Simulation summary

Q: What does DFT-PBE give for V2CO (P4/mmm, #123) (keeping the V2CN lattice)?
A: The density of states within about 0.2 eV of the Fermi level is 0.770 states/eV per atom, the mean Fermi velocity is 3.420 10⁵ m/s, the spin polarisation near the Fermi level is 9.99 % and the largest spin moment on one atom is 0.878 μB.

Task: estimate the DFT-PBE result for a sheet of HfZrN2I2.
Answer: computed band gap 0.67 eV

Task: estimate the DFT-PBE result for orthorhombic tridymite (SiO2) (C2221).
Answer: volume 15.7 Å³ per atom
In the lab, it shows a volume of 15.08 Å³/atom (diffraction).

Task: estimate the DFT-PBE result for B2 AlRu (Pm-3m).
Answer: elastic constant C44 127.5 GPa

Task: estimate the DFT-PBEsol result for TiTaRu2 (P4/mmm) (at 4 GPa).
Answer: lowest optical phonon at the zone centre (negative if imaginary) 134.7 cm⁻¹

Q: What does PET-OMat-S (machine-learned potential) give for Al2GaN3 (P6_3mc, #186)?
A: The formation energy is -1.14 eV per atom.

Q: What does r²SCAN+rVV10 give for CrTaC2 (P4/mmm)?
A: The formation energy is -0.37 eV per atom.

Task: estimate the DFT-PBEsol result for half-Heusler PdMnSb.
Answer: lowest optical phonon at the zone centre (negative if imaginary) 159.7 cm⁻¹

Q: What does PW91 give for ZrTaC2 (R-3m)?
A: The density of states within about 0.4 eV of the Fermi level is 0.282 states/eV per atom.

Q: What does DFT-PBE give for a 2D sheet of FeScCl6 (in-plane εxx = εyy = +2%)?
A: The ionization potential is 7.38 eV.

Q: What does DFT (LDA) give for InCuBr3 (P21/c)?
A: The formation energy is -0.77 eV per atom.

Task: estimate the rSCAN result for CrSBr (Pmmn, #59) ([001] axis strained uniaxially by -0.8%).
Answer: computed band gap 0.63 eV
Experimentally, unstrained CrSBr (Pmmn) has an optical gap of 1.37 eV (20 K, exciton resonance from polarised reflectance).

Task: estimate the DFT-PBEsol result for ScNaSi2O6 (C2/c, #15).
Answer: volume 11.5 Å³ per atom
As measured, it has a volume of 11.38 Å³/atom (diffraction).

Task: estimate the DFT-PBE result for AgTi2 (P6_3/mmc, #194) (keeping the Ti2Ga lattice).
Answer: resistivity times mean free path, ρλ (mean over directions) 11.00 10⁻¹⁶ Ω m², resistivity times mean free path, ρλ (in the basal plane) 19.85 10⁻¹⁶ Ω m² and resistivity times mean free path, ρλ (along c) 5.814 10⁻¹⁶ Ω m²

Q: What does DFT-HSE06 give for Ti2PbBaO6 (P4/mmm, #123)?
A: The computed band gap is 3.12 eV.

Task: estimate the DFT-PBEsol result for InCu2LaO4 (C2/m, #12) ((001) in-plane biaxial strain of +2%, no out-of-plane cell relaxation).
Answer: computed smallest direct gap 0.902 eV